Computed values

Calculations on orthorhombic YCd4 (Pmma) with HSE06 yield a volume per atom of 23.6 Å3/atom.

With HSE06+D3, we obtain for rhombohedral CS14 (R-3m) a volume per atom of 27.9 Å3/atom. As measured, it has a volume of 25.30 Å³/atom (diffraction).

With mBEEF, we obtain for HfFeCd4 (F-43m) (remark: not the ground state) a volume per atom of 19.9 Å3/atom.

With SevenNet-0 (machine-learned potential), we obtain for tetragonal Si3Ge2Sn (I-4m2) a volume per atom of 23.5 Å3/atom.

Calculations on rhombohedral Be2Zn3Te5 (R3m) with PBEsol yield a volume per atom of 25.6 Å3/atom.

With PET-OMAD-S (machine-learned potential), we obtain for triclinic Mg2Cd2TeSe3 (P1) a volume per atom of 28.7 Å3/atom.

With vdW-DF-cx, we obtain for α-PbO (P4/nmm) a volume per atom of 20.4 Å3/atom. When it is measured, the volume is 19.65 Å³/atom (30 K, diffraction).

Calculations on tetragonal Zn4CdS4Te (I4/m) with r²SCAN yield a volume per atom of 18.7 Å3/atom.